Ag6GaSb (space group Pmm2) was studied in DFT-PBEsol (remark: without LO-TO splitting), where its highest Γ-point phonon frequency equals 164 1/cm.
zinc-blende aluminium phosphide (space group F-43m) (on the lattice of GaP) was studied in DFT-PBEsol, where its static εr equals 10.4. In experiments on unstrained AlP (F-43m), the static permittivity is 9.8 (compilation).
Within DFT-PBEsol, monoclinic Ag5NiSn2 (space group Pm) is found to have a volume per atom of 17.2 Å³ per atom.
Within DFT-PBE, orthorhombic W3N8 (space group Cmmm) is found to have a cell parameter a of 6.667 Å, a lattice constant b of 10.41 Å, a lattice parameter c of 3.903 Å, a mass density of 8.138 g cm⁻³, a mean nearest-neighbour distance of 1.967 Å and a distance from tungsten to the closest atom in its first coordination shell of 1.951 Å.